Calculations on CuZnO2 (P3m1) with DFT (PBEsol) yield a C13 of 119.2 GPa, a C33 of 217.4 GPa, a C44 of 18.83 GPa, a maximum local spin moment of 0.189 μ_B, a ν (Hill average) of 0.416 and a longitudinal sound speed in the polycrystalline material of 5.583 km/s.
With optB88-vdW, we obtain for ordered Hg₀.₅Zn₀.₅S (P3m1, no. 156) a C13 of 56.70 GPa, a C33 of 126.9 GPa, a C44 of 12.15 GPa, a ν (Hill average) of 0.401, a longitudinal sound speed in the polycrystalline material of 3.803 km/s and a shear sound speed (polycrystalline) of 1.546 km/s.
Calculations on CdZn₂S₃ (P3m1, no. 156) with DFT (PBE) yield a C13 of 38.66 GPa, a C33 of 119.7 GPa, a C44 of 22.11 GPa, a ν (Hill average) of 0.317, a longitudinal sound speed in the polycrystalline material of 4.765 km/s and a shear sound speed (polycrystalline) of 2.465 km/s.
With DFT (PBE), we obtain for WN (P63mc) a C13 of 240.8 GPa, a C33 of 649.6 GPa, a C44 of 58.69 GPa, a ν (Hill average) of 0.391, a longitudinal sound speed in the polycrystalline material of 5.351 km/s and a shear sound speed (polycrystalline) of 2.263 km/s.
With DFT (r2SCAN), we obtain for CsCd₄P₃ (R3̄m, no. 166) a C13 of 22.05 GPa, a C33 of 66.87 GPa, a C44 of 20.45 GPa, a ν (Hill average) of 0.269, a longitudinal sound speed in the polycrystalline material of 3.789 km/s and a shear sound speed (polycrystalline) of 2.129 km/s.
With DFT (PBEsol), we obtain for LuTaO₄ (I4₁/amd, no. 141) a C13 of 92.03 GPa, a C33 of 274.4 GPa, a C44 of 7.01 GPa and a ν (Hill average) of 0.412.
Calculations on NiSe (P4₂/mmc, no. 131) with DFT (PBEsol) yield a C13 of 104.3 GPa, a C33 of 176.2 GPa, a C44 of 4.40 GPa and a ν (Hill average) of 0.436.
With DFT (PBEsol), we obtain for HfZn₂Al (P4/mmm, no. 123) a C13 of 75.40 GPa, a C33 of 191.6 GPa, a C44 of 86.04 GPa, a ν (Hill average) of 0.230, a longitudinal sound speed in the polycrystalline material of 4.969 km/s and a shear sound speed (polycrystalline) of 2.942 km/s.
With DFT (r2SCAN), we obtain for InAlO₃ (R3̄c, no. 167) a C13 of 94.40 GPa, a C33 of 324.1 GPa, a C44 of 98.47 GPa, a ν (Hill average) of 0.329, a longitudinal sound speed in the polycrystalline material of 7.003 km/s and a shear sound speed (polycrystalline) of 3.537 km/s.
Calculations on FeNbTe₂Se₂ (P6̄m2, no. 187) with rVV10 yield a C13 of 17.27 GPa, a C33 of 60.11 GPa, a C44 of 4.80 GPa and a maximum local spin moment of 1.843 μ_B.
Calculations on Ga₂AlP₂As (P3m1, no. 156) with DFT (PBE) yield a C13 of 33.74 GPa, a C33 of 152.3 GPa and a C44 of 40.92 GPa.
With PBE+D3(BJ), we obtain for PtSeTe (P3m1) a C13 of 48.22 GPa, a C33 of 76.12 GPa, a C44 of 44.97 GPa, a ν (Hill average) of 0.265, a longitudinal sound speed in the polycrystalline material of 3.579 km/s and a shear sound speed (polycrystalline) of 2.023 km/s.
Calculations on Cs2InGaSe4 (I-42m) with DFT (PBEsol) yield a C13 of 7.83 GPa, a C33 of 82.45 GPa, a C44 of 9.50 GPa, a ν (Hill average) of 0.278, a longitudinal sound speed in the polycrystalline material of 2.721 km/s and a shear sound speed (polycrystalline) of 1.510 km/s.
Calculations on HfSi₄C₅ (I4̄, no. 82) with DFT (PBEsol) yield a C13 of 151.8 GPa, a C33 of 316.5 GPa, a C44 of 132.8 GPa, a ν (Hill average) of 0.278, a longitudinal sound speed in the polycrystalline material of 8.163 km/s and a shear sound speed (polycrystalline) of 4.529 km/s.
Calculations on TiS₂ (P3̄m1, no. 164) with DFT (LDA) yield a C13 of 15.34 GPa, a C33 of 65.86 GPa, a C44 of 24.00 GPa and a ν (Hill average) of 0.197.
Calculations on Ru₂Ni (P3̄m1, no. 164) with DFT (PBE) yield a C13 of 120.3 GPa, a C33 of 490.4 GPa, a C44 of 106.7 GPa, a Drude plasma energy ħω_p averaged over directions of 7.249 eV, a Drude ħω_p (ab-plane component) of 7.791 eV and an orientation-averaged ρλ product of 4.450 10⁻¹⁶ Ω m².
With PET-OMat-S (machine-learned potential), we obtain for rutile GeO₂ (P4₂/mnm, no. 136) a C13 of 145.8 GPa, a C33 of 490.1 GPa and a C44 of 133.7 GPa. Experiment gives GeO2 (P42/mnm) a C13 of 187.4 GPa (single crystal, ultrasonics), a C33 of 599.4 GPa (rutile structure, 298 K) and a C44 of 161.5 GPa (single crystal, ultrasonics).
With rev-vdW-DF2, we obtain for WC (P6₃mc, no. 186) a C13 of 223.8 GPa, a C33 of 583.1 GPa, a C44 of 36.65 GPa, a ν (Hill average) of 0.390, a longitudinal sound speed in the polycrystalline material of 5.254 km/s and a shear sound speed (polycrystalline) of 2.233 km/s. Experimentally, WC (P-6m2) has a Poisson's ratio of 0.22 (298 K), a longitudinal speed of sound of 7060 m/s (ceramic, hot-pressed armor-grade) and a transverse speed of sound of 3980 m/s, or 3.98 km/s.
With optB88-vdW, we obtain for TiSiO₄ (I4̄, no. 82) (remark: doubtful: it relaxed to a cell whose proportions differ from the given one's by over 8%) a C13 of 10.15 GPa, a C33 of 53.22 GPa, a C44 of 4.20 GPa, a ν (Hill average) of 0.192, a longitudinal sound speed in the polycrystalline material of 3.395 km/s and a shear sound speed (polycrystalline) of 2.095 km/s.
With DFT (PBEsol), we obtain for HfSi₅N₈ (R3̄m, no. 166) a C13 of 119.6 GPa, a C33 of 538.1 GPa, a C44 of 180.4 GPa, a ν (Hill average) of 0.212, a longitudinal sound speed in the polycrystalline material of 9.695 km/s and a shear sound speed (polycrystalline) of 5.863 km/s.
With DFT (r2SCAN), we obtain for NiRu (P4/mmm, no. 123) (on the lattice of NiFe) a C13 of 338.4 GPa, a C33 of 505.2 GPa, a C44 of 252.8 GPa, a maximum local spin moment of 0.000 μ_B, a ν (Hill average) of 0.323 and a longitudinal sound speed in the polycrystalline material of 7.215 km/s.
With DFT (r2SCAN), we obtain for Al5GaN6 (P31m) a C13 of 102.4 GPa, a C33 of 394.9 GPa, a C44 of 117.3 GPa, a ν (Hill average) of 0.243, a Vickers hardness (empirical model) of 19.55 GPa and a longitudinal sound speed in the polycrystalline material of 10.04 km/s.
Calculations on MgScS₂I (I4̄m2, no. 119) with DFT (PBEsol) yield a C13 of 47.70 GPa, a C33 of 88.96 GPa and a C44 of 14.30 GPa.
Calculations on CuCoAl2 (P4/mmm) with DFT (PBE) yield a C13 of 124.5 GPa, a C33 of 165.1 GPa, a C44 of 114.6 GPa, a maximum local spin moment of 0.528 μ_B, a Drude plasma energy ħω_p averaged over directions of 5.784 eV and a Drude ħω_p (ab-plane component) of 5.786 eV.